Computed values

With TPSS, we obtain for Co2ZrSi2 (I4/mmm) a theoretical bandgap of 0.00 eV.
Calculations on C4H7BrINO2 (Cc, #9) with ωB97X yield a theoretical bandgap of 8.70 eV.
With HSE06 hybrid DFT, we obtain for Ge4Sn2STe5 (P3m1) a theoretical bandgap of 0.43 eV.
With HSE06 hybrid DFT, we obtain for Zr6GeSb2 (P-62m, #189) (P-62m ordering, 50% unlike pairs) a theoretical bandgap of 0.00 eV.
Calculations on Ti3S4Te2 (P3m1, #156) with MS2 yield a theoretical bandgap of 0.00 eV.
Calculations on Sc2FeGa4Sn2 (I4/mmm, #139) (+1.5% (001) biaxial strain, out-of-plane dimension fixed) with HSE06 hybrid DFT yield a theoretical bandgap of 0.00 eV.
Calculations on Pd12AuSn3 (P4/mmm, #123) (under uniaxial strain of +2% in the [001] direction) with SOGGA yield a theoretical bandgap of 0.00 eV.
Calculations on NiPtCuAl3 (Pmm2) with HSEsol yield a theoretical bandgap of 0.00 eV.
Calculations on Mg4ZnS5 (R3m, #160) (under uniaxial strain of +1.5% in the [11-20] direction) with DFT-LDA yield a theoretical bandgap of 2.61 eV.
Calculations on Cr3Mo5 (Im-3m, #229) with LDA (VWN) yield a theoretical bandgap of 0.00 eV.
Calculations on Sn6Ge7Pb3 (Pm, #6) (under 2 GPa pressure) with DFT (PBEsol) yield a theoretical bandgap of 0.00 eV.
Calculations on InN (P42/mnm, #136) (under biaxial strain of -0.5% in the (001) plane) with TM yield a theoretical bandgap of 0.00 eV. As measured, unstrained InN (P63mc) has a band gap of 0.69 eV.
Calculations on Mo2Ag2CoAl3 (P4mm, #99) with HSE06 hybrid DFT yield a theoretical bandgap of 0.00 eV.
Calculations on NaLu2NbO6 (P21/c, #14) with WC yield a theoretical bandgap of 3.57 eV.
With r2SCAN meta-GGA, we obtain for cotunnite (PbCl2) (sheared by +1.5% between the [010] and [100] axes) a theoretical bandgap of 4.29 eV. When PbCl2 (Pnma) is measured, the band gap is 4.86 eV (probably a direct gap, at an unstated temperature, from optical spectra, on microcrystals embedded in NaCl).
Calculations on Al4As3Sb (P-4m2, #115) with DD-RSH-CAM yield a theoretical bandgap of 1.67 eV.